Simulation summary

[DFT-PBEsol] ordered Ba₀.₅Ca₀.₅GaBi [P2/m], uniaxial strain ε = +1.2% along [100]: longest distance from Ba to its first shell of neighbours = 3.723 Å, mean transverse strain = -0.220 %
[HSE06@PBE] ordered MoS₀.₅Se₁.₅ [P3m1], ε_biax = -1% in the (0001) plane: theoretical band gap = 1.29 eV
[DFT-PBEsol] Co₉PtNi₂ [P4/mmm], ε_biax = +1.5% in the (001) plane: theoretical band gap = 0.00 eV
[DFT (r2SCAN)] MnCrFeO₄ [Imma]: largest spin moment on one atom = 4.360 μB
[DFT-PBE] cobalt blue (CoAl₂O₄), ε_biax = +1.2% in the (001) plane: largest spin moment on one atom = 2.673 μB; vs experiment: unstrained CoAl2O4 (spinel, Fd-3m): ordered moment = 2.4 μB (powder, for Co, 1.6 K, zero-field 59Co NMR with measured hyperfine coupling)
[LDA (VWN)] ordered Ta₀.₅Nb₀.₅C [Fd3̄m] (remark: doubtful: it includes the strain energy of another functional's geometry): energy relative to the R-3m order = 0.008 meV/atom
[DFT-PBE] TiTaCo₆ [P4/mmm], ε_biax = +1.5% in the (100) plane: net moment = 0.55 μB/atom
[DFT (r2SCAN)] AgLiCuS₂ [I4̄m2]: density of states within about 0.2 eV of the Fermi level = 0.553 states/eV per atom
[r2SCAN+rVV10] NaReO4 [I41/a], +1.2% biaxial strain in the (001) plane: hole mass (harmonic mean over directions) = 3.175 m_e
[DFT-PBE] PbMgSSe [P3m1], at the lattice parameters of PbCdSSe: theoretical smallest direct gap = 1.216 eV
[DFT (r2SCAN)] Sc₅InN₆ [Cmmm], +2% biaxial strain in (100), no Poisson relaxation: mean electron mass = 0.32 m_e
[PET-OMAD-S (machine-learned potential)] YScB₄N₆ [Cm]: volume = 8.1 Å³/atom